DFT results

We ran r2SCAN on NaCl-type HfC (remark: without LO-TO splitting) and found that its top zone-centre optical mode is 422 cm-1.

We ran LDA (VWN) on SrPtGa3 (I4mm) and found that its average DOS within approximately ±0.2 eV of the Fermi level is 0.421 states/eV per atom.

When Mg2AuCu (Fm-3m) is calculated with PBEsol, the compression modulus is 86 GPa.

When GaAl3As3P (Pmm2) is calculated with PET-MAD-S 1.6 (machine-learned potential), the cell volume per atom is 22.3 Å³/atom.

We ran r2SCAN+rVV10+SOC on K2CaCdSb2 (P-4m2) (under uniaxial strain of +2.4% in the [100] direction, other dimensions fixed) and found that its elastic strain energy is 3.005 meV atom⁻¹ and its stress along the uniaxial loading direction (positive for tension) is 1.151 GPa.

When Ba2CaWO6 (C2/m) (+1% uniaxial strain along [001]) is calculated with r2SCAN, the cell volume per atom is 14.9 Å³/atom. Experimentally, unstrained Ba2CaWO6 (I4/m) has a volume of 14.81 Å³/atom (diffraction).

When Sc2NbVO7 (Cm) is calculated with r2SCAN, the formation enthalpy is -3.25 eV/atom.

We ran DD-r2SCANH on Be2ZnSe3 (Cc) (+1.2% biaxial strain in the (001) plane) and found that its calculated band gap is 4.02 eV.

When IrPt5 (P4/mmm) is calculated with vdW-DF3-opt2, the average DOS within approximately ±0.4 eV of the Fermi level is 1.445 states/eV per atom.

When B2NP (P3m1) (+3% biaxial strain in (10-10), no Poisson relaxation) is calculated with PET-OMAD-S (machine-learned potential), the elastic strain energy is 27.50 meV atom⁻¹ and the average in-plane stress (σ_xx + σ_yy)/2 (tensile > 0) is 15.69 GPa.

When ZrAuIn (P63mc) is calculated with r2SCAN+SOC, the formation enthalpy is -0.58 eV/atom.

When SrCa2In2As4 (C2/m) is calculated with HISS, the cell volume per atom is 29.1 Å³/atom.